Calculated properties

scheelite-type WCaO$_{4}$, Mn dopant on a W site ($\mathrm{Mn_{W}}$), 12.5% Mn-doped; HISS; theoretical maximum gap around the Fermi energy: 3.098 eV; theoretical E$_{gap}$ (HOMO-LUMO): 3.098 eV; total spin moment per cell: 1 Bohr magnetons; highest spin magnetic moment among all atomic sites: 0.890 Bohr magnetons
LaSb5O12 [R-3m]; HISS; theoretical maximum gap around the Fermi energy: 5.362 eV; theoretical E$_{gap}$ (HOMO-LUMO): 5.362 eV
famatinite-type InGa3P4 [I-42m], neutral In vacancy, 32-atom cell; mBJ; theoretical maximum gap around the Fermi energy: 1.339 eV; theoretical E$_{gap}$ (HOMO-LUMO): 0.000 eV
rutile GeO$_{2}$, Li dopant on a Ge site ($\mathrm{Li_{Ge}}$), sublattice concentration 1/8; HISS; theoretical maximum gap around the Fermi energy: 2.677 eV; theoretical E$_{gap}$ (HOMO-LUMO): 0.000 eV; total spin moment per cell: 3 Bohr magnetons; highest spin magnetic moment among all atomic sites: 0.610 Bohr magnetons [lab value: undoped GeO2 (rutile, P42/mnm): band gap = 4.6 eV (single crystal, spectroscopic ellipsometry)]
triclinic La$_{3}$Sr$_{3}$Na$_{3}$O$_{2}$F$_{16}$ [P1, triclinic], distant dopant pair; HSE06; theoretical maximum gap around the Fermi energy: 4.047 eV; theoretical E$_{gap}$ (HOMO-LUMO): 3.352 eV; total spin moment per cell: 2 Bohr magnetons; highest spin magnetic moment among all atomic sites: 0.915 Bohr magnetons
orthorhombic ordered In$_{0.25}$Ga$_{0.5}$Al$_{0.25}$As [Pmm2, orthorhombic], neutral Ga vacancy ($\mathrm{V_{Ga}}$) (site 3 of 3), supercell of 32 atoms; PBEsol; theoretical maximum gap around the Fermi energy: 0.331 eV; theoretical E$_{gap}$ (HOMO-LUMO): 0.000 eV
monoclinic NbAlO$_{4}$, S dopant on an O site ($\mathrm{S_{O}}$) (site 1 of 4), sublattice concentration 1/32; DSH; theoretical maximum gap around the Fermi energy: 5.289 eV; theoretical E$_{gap}$ (HOMO-LUMO): 5.289 eV
trigonal Sn$_{3}$Ca$_{9}$O$_{2}$ [P$\bar{3}$m1, trigonal], neutral O vacancy ($\mathrm{V_{O}}$), supercell of 28 atoms; HSE06; theoretical maximum gap around the Fermi energy: 0.477 eV; theoretical E$_{gap}$ (HOMO-LUMO): 0.477 eV
orthorhombic CN [Pnnm, orthorhombic]; r2SCAN+D3(BJ); theoretical maximum gap around the Fermi energy: 4.245 eV; theoretical E$_{gap}$ (HOMO-LUMO): 4.245 eV
ordered In$_{0.75}$Ga$_{0.25}$Se$_{0.75}$S$_{0.25}$, neutral S-on-In antisite ($\mathrm{S_{In}}$) (next to 1 Ga and 3 Se) in a sheet, supercell of 32 atoms; HISS; theoretical maximum gap around the Fermi energy: 1.494 eV; theoretical E$_{gap}$ (HOMO-LUMO): 1.494 eV; total spin moment per cell: 1 Bohr magnetons; highest spin magnetic moment among all atomic sites: 0.566 Bohr magnetons
monoclinic ordered HfS$_{0.75}$Se$_{1.25}$ [Pm, monoclinic]; HSE06+D3(BJ); theoretical maximum gap around the Fermi energy: 1.242 eV; theoretical E$_{gap}$ (HOMO-LUMO): 1.242 eV
Hf2Zr2SSe7 [P3m1]; HSE06+D3(BJ); theoretical maximum gap around the Fermi energy: 1.055 eV; theoretical E$_{gap}$ (HOMO-LUMO): 1.055 eV
trigonal ordered Cd$_{0.25}$Zn$_{0.75}$S$_{0.75}$Se$_{0.25}$ [P3m1, trigonal]; HSE06; theoretical maximum gap around the Fermi energy: 1.772 eV; theoretical E$_{gap}$ (HOMO-LUMO): 1.772 eV
orthorhombic AlGa$_{5}$Sb$_{6}$ [Pmm2, orthorhombic], Zn dopant on a Ga site ($\mathrm{Zn_{Ga}}$) (site 2 of 3), sublattice concentration 1/10; HSE06; theoretical maximum gap around the Fermi energy: 0.801 eV; theoretical E$_{gap}$ (HOMO-LUMO): 0.000 eV
HP-clinoenstatite MgSiO$_{3}$, Pb dopant on a Si site ($\mathrm{Pb_{Si}}$), 25% Pb-doped; GLLB-SC; theoretical maximum gap around the Fermi energy: 4.179 eV; theoretical E$_{gap}$ (HOMO-LUMO): 4.179 eV [lab value: undoped MgSiO3 (enstatite, Pbca): band gap = 8.8 eV (300 K, normal-incidence specular reflectance)]
rutile SnO2 [P42/mnm], Pd substituting for Sn, 12.5% Pd; HSE06; theoretical maximum gap around the Fermi energy: 2.807 eV; theoretical E$_{gap}$ (HOMO-LUMO): 2.807 eV [lab value: undoped SnO2 (P42/mnm): band gap = 3.6 eV (300 K, optical)]
cubic ordered CsCl$_{0.75}$Br$_{0.25}$ [Pm$\bar{3}$m, cubic], neutral Br-on-Cl antisite ($\mathrm{Br_{Cl}}$), supercell of 32 atoms; GW (G₀W₀@r2SCAN); theoretical maximum gap around the Fermi energy: 7.065 eV; theoretical E$_{gap}$ (HOMO-LUMO): 7.065 eV
monoclinic ZnLi$_{2}$GeS$_{4}$ [Pc, monoclinic], Sb dopant on a Ge site ($\mathrm{Sb_{Ge}}$), sublattice concentration 1/4; HSE06; theoretical maximum gap around the Fermi energy: 1.727 eV; theoretical E$_{gap}$ (HOMO-LUMO): 0.946 eV; total spin moment per cell: 1 Bohr magnetons; highest spin magnetic moment among all atomic sites: 0.178 Bohr magnetons [lab value: undoped ZnLi2GeS4 (β, monoclinic, Pc): band gap = 3.49 eV]
tetragonal SnGa$_{4}$Sb$_{2}$Te [I$\bar{4}$2m, tetragonal], As dopant on a Te site ($\mathrm{As_{Te}}$), sublattice concentration 1/4; HSE06; theoretical maximum gap around the Fermi energy: 0.644 eV; theoretical E$_{gap}$ (HOMO-LUMO): 0.000 eV
rhombohedral ordered Cd$_{0.25}$Zn$_{0.75}$Se$_{0.25}$Te$_{0.75}$ [R3m, rhombohedral]; RS-DDH; theoretical maximum gap around the Fermi energy: 1.763 eV; theoretical E$_{gap}$ (HOMO-LUMO): 1.763 eV
orthorhombic IrCuGeS$_{4}$ [Imma, orthorhombic]; DD-r2SCANH; theoretical maximum gap around the Fermi energy: 1.232 eV; theoretical E$_{gap}$ (HOMO-LUMO): 1.232 eV
cubic SiN$_{2}$ [Pa$\bar{3}$, cubic], Cl dopant on a Si site ($\mathrm{Cl_{Si}}$), sublattice concentration 1/16; AM05; theoretical maximum gap around the Fermi energy: 2.432 eV; theoretical E$_{gap}$ (HOMO-LUMO): 0.071 eV
hexagonal In$_{3}$As$_{2}$Sb [P6$_{3}$mc, hexagonal]; SCAN0; theoretical maximum gap around the Fermi energy: 0.374 eV; theoretical E$_{gap}$ (HOMO-LUMO): 0.374 eV
monoclinic Ti$_{4}$Pb$_{2}$O$_{9}$F$_{2}$ [C2/m, monoclinic], neutral F vacancy ($\mathrm{V_{F}}$), supercell of 34 atoms; r2SCAN; theoretical maximum gap around the Fermi energy: 2.922 eV; theoretical E$_{gap}$ (HOMO-LUMO): 0.000 eV [lab value: undoped Ti4Pb2O9F2 (C2/m): optical gap = 3.0 eV (at an unstated temperature, by diffuse reflectance spectroscopy)]
HfTi5N4O6 [Cm], Si substituting for N (site 1 of 4), 1 in 12; HSE06 (remark: doubtful); theoretical maximum gap around the Fermi energy: 1.323 eV
rhombohedral SnCdO$_{3}$, Mn dopant on a Sn site ($\mathrm{Mn_{Sn}}$), sublattice concentration 1/8; DD-RSH-CAM; theoretical maximum gap around the Fermi energy: 4.082 eV; theoretical E$_{gap}$ (HOMO-LUMO): 4.082 eV; total spin moment per cell: 3 Bohr magnetons; highest spin magnetic moment among all atomic sites: 3.101 Bohr magnetons [lab value: undoped SnCdO3 (ilmenite, R-3): band gap = 3.07 eV]
CuAu-ordered InCuS$_{2}$; HSE06; theoretical maximum gap around the Fermi energy: 1.200 eV; theoretical E$_{gap}$ (HOMO-LUMO): 1.200 eV [lab value: InCuS2 (chalcopyrite, I-42d): band gap = 1.53 eV]
rhombohedral W$_{2}$Ta$_{2}$O$_{11}$ [R$\bar{3}$m, rhombohedral], Hf dopant on a Ta site ($\mathrm{Hf_{Ta}}$), sublattice concentration 1/4; r2SCAN+D3(BJ); theoretical maximum gap around the Fermi energy: 3.132 eV; theoretical E$_{gap}$ (HOMO-LUMO): 0.000 eV
Sn5O6 [P21/c], F substituting for O (site 2 of 3), 1 in 24; DD-RSH-CAM (remark: doubtful: the run may have ended in a false, metastable or unconverged electronic or spin state); theoretical maximum gap around the Fermi energy: 1.103 eV; theoretical E$_{gap}$ (HOMO-LUMO): 0.000 eV; total spin moment per cell: 0.500 Bohr magnetons; highest spin magnetic moment among all atomic sites: 0.039 Bohr magnetons
PdCl2, neutral Pd vacancy in a sheet, 36-atom cell; HSE06; theoretical maximum gap around the Fermi energy: 1.637 eV; theoretical E$_{gap}$ (HOMO-LUMO): 1.637 eV; total spin moment per cell: 2 Bohr magnetons; highest spin magnetic moment among all atomic sites: 0.512 Bohr magnetons
rhombohedral TaS$_{2}$H [R3m, rhombohedral], neutral H self-interstitial ($\mathrm{H_{i}}$), supercell of 28 atoms; MS-B86bl; theoretical maximum gap around the Fermi energy: 1.744 eV; theoretical E$_{gap}$ (HOMO-LUMO): 0.000 eV
chalcopyrite InAgTe$_{2}$; HISS; theoretical maximum gap around the Fermi energy: 1.273 eV; theoretical E$_{gap}$ (HOMO-LUMO): 1.273 eV [lab value: band gap = 0.96 eV (chalcopyrite)]